MnBe6Al2 in Imm2 was studied in a learned potential, on a structure that the potential relaxed and DFT didn't, where its volume after relaxation with a machine-learning interatomic potential instead of DFT equals 9.51 Å^3/atom, its energy of formation ΔEf from a machine-learned interatomic potential at the geometry optimized with that potential rather than DFT equals -0.129 eV/atom and its MLIP energy above competing phases (MLIP-relaxed structure, no DFT relaxation) equals -23 meV atom⁻¹. InSbSe3 in C2/m, #12 was studied in r²SCAN+rVV10, where its formation energy from the elements equals -0.5 eV/atom. NaFe5O8 in Cm, #8 was studied in r²SCAN+U, where its bulk modulus equals 164 GPa. Within r2SCAN, CoSi(100) surface in P2_1/c, #14 (non-spin-polarized) is found to have an electron work function of 5.0 eV. In the lab, CoSi (P213) shows a work function of 4.87 eV (polycrystal). Within r²SCAN+rVV10, Fe2Au5As3 in P1, #1 is found to have a total magnetic moment per atom of 0.0 μ_B/atom. Sr4ZnN3 in C2/m, #12 (non-spin-polarized) was studied in r2SCAN, where its volume per atom equals 23 Å^3/atom. Si3As2Se3 in C2 was studied in r²SCAN+rVV10, where its formation energy from the elements equals -0.3 eV/atom. Mn2VS3 in P6_3/mcm, #193 was studied in r²SCAN+rVV10, where its formation energy from the elements equals -1.2 eV/atom. beta-B2O3 in Cmc21 was studied in r²SCAN0, where its volume per atom equals 7 Å^3/atom. Measurements on B2O3 (P3121) find a volume of 9.05 Å³/atom (diffraction). Within r2SCAN, RbFeMoO5(001) surface in P2_1, #4 is found to have a surface energy of 0.1 J/m2. Fe3Co2Rh3 in Cmmm, #65 was studied in r2SCAN, where its density equals 9.61 g/cc, its energy above the convex hull of competing phases equals 77 meV atom⁻¹, its cohesion energy equals 5.07 eV/atom and its electronic DOS g(EF) equals 0.57 per eV per atom. Mn2NiZn(111) surface in Fm-3m, #225 was studied in r2SCAN, where its surface energy equals 1.7 J/m2. Within diffusion Monte Carlo on cohesion (with LDA's fixed nodes), CsSrBr3 in Pnma, #62 is found to have an atomisation energy per atom calculated with diffusion QMC of 3.69 eV/atom. Within r2SCAN, NbTc2(105) surface in I4/mmm, #139 is found to have a surface energy of 2.7 J/m2. Within r2SCAN, the (001) surface of LiMnAs in P4/nmm is found to have a surface energy of 0.4 J/m2. Ru2Pd3Sb5 in Pnma, #62 was studied in r²SCAN+rVV10, where its formation energy from the elements equals -0.3 eV/atom. Within r²SCAN+rVV10, Si3O4N2H2 in I-42m is found to have a bulk modulus of 26 GPa. Within r2SCAN, Co2NiCu6 in P-3m1, #164 is found to have a G-modulus of 65 GPa and a tensile modulus of 175 GPa. K2Cu4NiCoS5 in I-4m2, #119 was studied in r2SCAN, where its volume per atom equals 18 Å^3/atom. Within r²SCAN+rVV10, Sn3O5 in P2_1/c, #14 is found to have a density of 6.67 g/cc, an energy above the convex hull of competing phases of 22 meV atom⁻¹ and a cohesion energy of 4.89 eV/atom. CaPtGa2O5 in Pmmm, #47 was studied in r2SCAN, where its site magnetic moment (max.) equals 0.12 μB, its magnetization equals 0.02 T, its Fermi-level spin polarization magnitude equals 53 % and its E(lowest non-FM order) − E(FM) equals 5 meV per magnetic atom. MnInMoO4 in Imma, #74 was studied in r²SCAN+U, where its bulk modulus equals 153 GPa. Within r2SCAN, AuGe2BO6 in P-1, #2 is found to have a formation energy from the elements of -1.7 eV/atom. Within r2SCAN, Ca3MoO5 in P3, #143 is found to have a density of 4.16 g/cc, an energy above the convex hull of competing phases of 119 meV atom⁻¹ and a cohesion energy of 5.68 eV/atom. Within G0W0 from r²SCAN, before the exciton, TlLaO3 in Pnma, #62 is found to have a calculated G0W0 band gap without excitonic effects of 2.11 eV. Within r2SCAN, Bi8Ni12O37 in P23, #195 is found to have a total magnetic moment per atom of 0.0 μ_B/atom. Co15Ni2Pd in P-31m, #162 was studied in r2SCAN, where its volume per atom equals 11 Å^3/atom. Cs2SiH6 in Fm-3m, #225 was studied in HSE06, where its calculated direct band gap equals 3.79 eV. ReSi18N30H11 in P1 was studied in r2SCAN, where its formation energy from the elements equals -0.9 eV/atom. Cs3BiTe3(310) surface in P2_13, #198 was studied in r²SCAN+rVV10 (remark: perhaps lowered by a distortion), where its surface energy equals 0.3 J/m2. Cu5FeO4 in C2, #5 was studied in HSE06, where its calculated VBM–CBM gap equals 1.9 eV. Hf2Ni9Sn in P4/mmm, #123 was studied in PBEsol, where its G-modulus equals 98 GPa and its tensile modulus equals 253 GPa.